- AsNi6Si (P4/mmm): HISS bulk modulus 235 GPa
- CaBi2ZrO6 (R-3): MACE-MPA-0 (machine-learned potential) bulk modulus 87 GPa
- ordered Ge0.5Si2Sn0.5C2 (P3m1): PET-OMat-S (machine-learned potential) bulk modulus 138 GPa
- Sr4GeSI2 (P2/m): PET-OMat-S (machine-learned potential) bulk modulus 24 GPa
- MgCd4ZnSe6 (P3m1): DFT-PBEsol bulk modulus 52 GPa
- SrYAgSe3 (C2/m): DFT-PBEsol bulk modulus 55 GPa
- MoNb3 (Immm): SevenNet-0 (machine-learned potential) bulk modulus 200 GPa; vs experiment: Nb0.75Mo0.25 (alloy, Im-3m): bulk modulus 188.8 GPa (298 K, ultrasonic pulse superposition)
- CoFe3N2Ni2Zn2 (Fmmm): PET-OMat-S (machine-learned potential) bulk modulus 154 GPa
- CuFeNi2 (P4/mmm): DFT-PBEsol bulk modulus 199 GPa
- Au4Hg2La5Y (I4mm): DFT-PBEsol bulk modulus 71 GPa
- CPTa4 (C2/m): DFT-PBEsol bulk modulus 222 GPa
- BeCd2S4Se2Zn3 (P1): hybrid DFT (HSE06) bulk modulus 68 GPa
- Bi3K3S2Se3Te (Cm): PET-MAD-S 1.6 (machine-learned potential) bulk modulus 33 GPa
- Bi6LaLu2Y3 (C2/m): DFT-PBEsol bulk modulus 58 GPa
- IrNiPtSi3 (R3m): hybrid DFT (HSE06) bulk modulus 153 GPa
- Ni6SnTa (P4/mmm): MACE-MPA-0 (machine-learned potential) bulk modulus 190 GPa
- As2BaCoRu (I-4m2): DFT-PBEsol bulk modulus 87 GPa
- SrLiAs (P-6m2): HISS+SOC bulk modulus 42 GPa
- YRhAuCd (Pmmm): DFT-PBEsol bulk modulus 119 GPa
- AlInSc3Zn (I4/mmm): PET-MAD-S 1.6 (machine-learned potential) bulk modulus 73 GPa
- C2Nb4SbSi (P-6m2): DFT-PBEsol bulk modulus 203 GPa
- PdV8 (I4/mmm): MACE-MPA-0 (machine-learned potential) bulk modulus 187 GPa
- MoTa2W2 (I4mm): MACE-MPA-0 (machine-learned potential) bulk modulus 309 GPa
- Ge (Cmcm): DFT-PBEsol bulk modulus 59 GPa; vs experiment: Ge (Fd-3m): bulk modulus 77.2 GPa
- ordered Mg0.2Zn0.2Cd0.6Te (P1): PET-OMat-S (machine-learned potential) bulk modulus 36 GPa
- ZnSiO3 (C2/m): PET-OMat-S (machine-learned potential) bulk modulus 166 GPa; vs experiment: ZnSiO3 (ilmenite): bulk modulus 216 GPa (K' assumed 4, static compression XRD)
- ordered In0.2Ga0.8P0.2As0.8 (R3m): PET-OMat-S (machine-learned potential) bulk modulus 58 GPa
- MgSn2HgTe4 (P2/m): PET-OMAD-S (machine-learned potential) bulk modulus 48 GPa
- Cd4Hg2STe5 (P3m1): DFT-PBEsol bulk modulus 43 GPa
- C5Si4Ta (P3m1): DFT-PBEsol bulk modulus 216 GPa
- LaPtSiSn2 (I4mm): DFT (r2SCAN) bulk modulus 92 GPa
- BiSbTi2Zr2 (Cmcm): PET-OMat-S (machine-learned potential) bulk modulus 89 GPa